[HSE06] MgTiN2 (Pnma, No. 62): calculated largest energy gap near the Fermi level = 1.592 eV, calculated highest occupied to lowest unoccupied eigenvalue gap = 1.592 eV
[PBE] ordered MgGe0.5Si0.5O3 (R3, No. 146), neutral Mg on the Si site (Mg_Si), 40-atom cell: calculated largest energy gap near the Fermi level = 4.351 eV, calculated highest occupied to lowest unoccupied eigenvalue gap = 0.000 eV
[PBE] ordered Cd0.5Hg0.5S (P-4m2, No. 115), neutral Hg on the S site (Hg_S), 32-atom cell: calculated largest energy gap near the Fermi level = 0.779 eV, calculated highest occupied to lowest unoccupied eigenvalue gap = 0.000 eV
[PBEsol] ordered PbHf0.5Ti0.5O3 (Pmm2, No. 25), vanadium atom occupying a Ti lattice site, 1 in 4: calculated largest energy gap near the Fermi level = 1.456 eV, calculated highest occupied to lowest unoccupied eigenvalue gap = 0.461 eV
[HSE06] ordered Ge0.125Si0.875 (P-43m, No. 215): calculated largest energy gap near the Fermi level = 0.974 eV, calculated highest occupied to lowest unoccupied eigenvalue gap = 0.974 eV
[PBEsol+D3(BJ)] zinc silicon nitride (R-3m, No. 166): calculated largest energy gap near the Fermi level = 2.237 eV, calculated highest occupied to lowest unoccupied eigenvalue gap = 2.237 eV
[HSEsol] Ga2AlN3 (Immm): calculated largest energy gap near the Fermi level = 2.579 eV, calculated highest occupied to lowest unoccupied eigenvalue gap = 2.579 eV [experiment: Ga2AlN3 (alloy, P63mc): band gap 4.09 eV (film, photoluminescence peak)]
[HSE06] β-silicon nitride (P63/m, No. 176), neutral N vacancy (V_N) (site 1 of 2), 28-atom cell (remark: doubtful: the run may have ended in a false, metastable or unconverged electronic or spin state): calculated largest energy gap near the Fermi level = 1.899 eV, calculated highest occupied to lowest unoccupied eigenvalue gap = 0.000 eV, total spin moment per cell = 0.000 μ_B, largest single-site spin moment (m_max) = 0.000 μ_B [experiment: undoped Si3N4 (amorphous): band gap 5.0 eV (stoichiometric)]
[r²SCAN] CdZn3O4 (Pm), Mg substituting for Zn (site 1 of 3), 1 in 12: calculated largest energy gap near the Fermi level = 0.884 eV, calculated highest occupied to lowest unoccupied eigenvalue gap = 0.884 eV [experiment: CdZn3O4 (alloy, P63mc): band gap 2.46 eV (film, near-band-edge luminescence)]
[HSEsol] KSnAs (P63mc, No. 186): calculated largest energy gap near the Fermi level = 0.781 eV, calculated highest occupied to lowest unoccupied eigenvalue gap = 0.781 eV [experiment: band gap 0.65 eV (powder, diffuse reflectance)]
[HSE06@PBE] orthorhombic InS (Pnnm) (remark: doubtful: the k-points may have missed a band edge, or a crossing of bands): calculated largest energy gap near the Fermi level = 1.783 eV, calculated highest occupied to lowest unoccupied eigenvalue gap = 1.783 eV [experiment: band gap 2.11 eV (orthorhombic, single crystal, 10 K, optical absorption)]
[HSE06@PBE] ordered CdSe0.5Te0.5 (R3m, No. 160), Zn atom occupying a Cd lattice site (Zn_Cd) (next to 1 Se and 3 Te), 1 in 14: calculated largest energy gap near the Fermi level = 1.107 eV, calculated highest occupied to lowest unoccupied eigenvalue gap = 1.107 eV
[PBE] SiP, sheet: calculated largest energy gap near the Fermi level = 1.886 eV, calculated highest occupied to lowest unoccupied eigenvalue gap = 1.886 eV
[SCAN] Na4BaS2I2 (P4/mmm), Te substituting for I (4-fold site), 25% Te: calculated largest energy gap near the Fermi level = 2.365 eV, calculated highest occupied to lowest unoccupied eigenvalue gap = 0.062 eV
[PBEsol] ordered CdS0.5Se0.25Te0.25 (Pm, No. 6): calculated largest energy gap near the Fermi level = 0.212 eV, calculated highest occupied to lowest unoccupied eigenvalue gap = 0.212 eV
[HSE06@PBE] ordered InTe0.25Se0.5S0.25 (P3m1, No. 156), neutral Se vacancy (V_Se) (site 2 of 2), 32-atom cell: calculated largest energy gap near the Fermi level = 0.644 eV, calculated highest occupied to lowest unoccupied eigenvalue gap = 0.644 eV
[r²SCAN] In2GaP2As (P3m1, No. 156), Te atom occupying a P lattice site (Te_P) (next to 3 Ga and 1 In), 12.5% Te (remark: doubtful): calculated largest energy gap near the Fermi level = 0.403 eV
[PBE0] Na4HgP2 (R-3m): calculated largest energy gap near the Fermi level = 2.261 eV, calculated highest occupied to lowest unoccupied eigenvalue gap = 2.261 eV
[PBEsol+D3(BJ)] CdBe4S3Se2 (R3m, No. 160), neutral Se on the S site (Se_S) (site 1 of 3), 40-atom cell: calculated largest energy gap near the Fermi level = 2.080 eV, calculated highest occupied to lowest unoccupied eigenvalue gap = 2.080 eV
[revTPSS] ordered MgSn0.5Si0.5N2 (I-4, No. 82): calculated largest energy gap near the Fermi level = 2.106 eV, calculated highest occupied to lowest unoccupied eigenvalue gap = 2.106 eV
[LDA] ordered In0.5GaAl0.5O3 (Cm, No. 8): calculated largest energy gap near the Fermi level = 1.536 eV, calculated highest occupied to lowest unoccupied eigenvalue gap = 1.536 eV
[r²SCAN+rVV10] Al5GaN6 (P31m): calculated largest energy gap near the Fermi level = 4.342 eV, calculated highest occupied to lowest unoccupied eigenvalue gap = 4.342 eV
[HSE06] In3Al2GaN6 (Cm, No. 8), neutral Al vacancy (V_Al), 36-atom cell (remark: doubtful): calculated largest energy gap near the Fermi level = 0.311 eV
[PBE] Rb2PtS2 (Immm, No. 71), neutral S on the Pt site (S_Pt), 35-atom cell: calculated largest energy gap near the Fermi level = 1.111 eV, calculated highest occupied to lowest unoccupied eigenvalue gap = 1.111 eV